Computed values

1. YO2 (C2/m): DD-r2SCANH theoretical band gap 6.92 eV
2. Cu<sub>2</sub>MoBr<sub>6</sub> (No. 148): HLE17 magnetic moment 0.22 μB per atom
3. AlB4N5 (I-4m2): DFT (PBEsol) lowest optical phonon at the zone centre (negative if imaginary) 243.5 cm⁻¹, mean electronic relative permittivity 4.791, long-wavelength refractive index (mean over directions) 2.189, birefringence (extraordinary less ordinary index) 0.006
4. Zr<sub>3</sub>N<sub>4</sub> (No. 12): r2SCAN meta-GGA shear modulus (Hill average) 115.3 GPa, Young's modulus (Hill average) 288.6 GPa, Poisson's ratio (Hill average) 0.252, longitudinal speed of sound in a polycrystal 7.774 km/s, transverse speed of sound in a polycrystal 4.478 km/s; vs observed: Zr3N4 (Pnma): Young's modulus = 171.5 GPa (film, mean of five paired hardness and modulus readings)
5. HfTi<sub>2</sub>Zn<sub>3</sub> (No. 123): vdW-DF3-opt2 volume 15.8 Å³ per atom
6. SrS (No. 194): RS-DDH theoretical band gap 4.19 eV; vs observed: SrS (Fm-3m): band gap = 4.1 eV (298 K)
7. MnPd5 (P-62m), +6.75% shear strain between [1-100] and [11-20]: vdW-DF2 (remark: not the ground state) magnetic moment 0.82 μB per atom
8. Sr<sub>6</sub>SnS<sub>8</sub> (No. 225): DFT (PBEsol) bulk modulus 48 GPa
9. TiPtZn (No. 63): DFT (PBEsol) density of states within about 0.2 eV of the Fermi level 0.472 states/eV per atom, shear modulus (Hill average) 53.64 GPa, Young's modulus (Hill average) 146.0 GPa, Drude plasma energy (mean over directions) 3.374 eV, resistivity times mean free path, ρλ (mean over directions) 17.39 10⁻¹⁶ Ω m², Poisson's ratio (Hill average) 0.361
10. In<sub>4</sub>AlP<sub>4</sub>As (No. 119): PET-OMAD-S (machine-learned potential) lowest optical phonon at the zone centre (negative if imaginary) 47.35 cm⁻¹
11. ScAgZn<sub>2</sub> (No. 216): HISS (remark: without LO-TO splitting) highest zone-center phonon 243 cm⁻¹
12. BaSrCd<sub>4</sub>Ag<sub>2</sub>Zn<sub>2</sub> (No. 38): DFT (PBEsol) formation energy -0.22 eV per atom